DFT results

crystal; space group; case; theory; result; lab value
Re2InNaO8; I-4, #82; -; GGA-PBEsol; "elastic constant C33 35.30 GPa; elastic constant C44 2.29 GPa; Poisson's ratio (Hill average) 0.387; hole mass (harmonic mean over directions) 1.728 m_e"; -
β-gallium(II) sulfide; P6_3/mmc, #194; -; PBE+D3(BJ); "elastic constant C33 39.72 GPa; elastic constant C44 9.95 GPa; Poisson's ratio (Hill average) 0.247"; C33 = 36 GPa, C44 = 9.8 GPa (Brillouin scattering by Polian et al.)
wurtzite cadmium telluride; -; Cmc2₁ starting structure; r²SCAN; "elastic constant C33 69.96 GPa; elastic constant C44 11.36 GPa; energy relative to the wurtzite structure 0.00 meV/atom; Poisson's ratio (Hill average) 0.348; longitudinal speed of sound in a polycrystal 3.223 km/s; transverse speed of sound in a polycrystal 1.554 km/s"; "CdTe (F-43m): Poisson's ratio = 0.4; CdTe (zincblende, F-43m): longitudinal speed of sound = 3.4 km/s (300 K), transverse speed of sound = 1.7 km/s (300 K)"
SiC; P63/mmc; -; GGA-PBEsol; "elastic constant C33 524.5 GPa; elastic constant C44 99.79 GPa"; -
Zr2MgN3Br; P4/mmm, #123; keeping the MgZr2N3I lattice; GGA-PBEsol; "elastic constant C33 41.85 GPa; elastic constant C44 22.93 GPa; Poisson's ratio (Hill average) 0.223; longitudinal speed of sound in a polycrystal 5.186 km/s; transverse speed of sound in a polycrystal 3.098 km/s; elastic Debye temperature 412.3 K"; -
wurtzite CdSe; P63mc; -; r²SCAN+D3(BJ); "elastic constant C33 83.59 GPa; elastic constant C44 12.38 GPa; Poisson's ratio (Hill average) 0.377; longitudinal speed of sound in a polycrystal 3.607 km/s; transverse speed of sound in a polycrystal 1.601 km/s; elastic Debye temperature 176.3 K"; C33 = 83.6 GPa (single crystal, 298 K), C44 = 13.4 GPa, Poisson's ratio = 0.37, longitudinal speed of sound = 3.86 km/s (300 K), transverse speed of sound = 1.59 km/s, Debye temperature = 182 K
InScYN3; P3m1, #156; -; GGA-PBEsol; "elastic constant C33 343.7 GPa; elastic constant C44 88.84 GPa; Poisson's ratio (Hill average) 0.260; longitudinal speed of sound in a polycrystal 7.153 km/s; transverse speed of sound in a polycrystal 4.071 km/s; elastic Debye temperature 578.3 K"; -
delafossite ScAgO2; R-3m; -; GGA-PBEsol; "elastic constant C33 356.1 GPa; elastic constant C44 12.32 GPa; Poisson's ratio (Hill average) 0.368"; -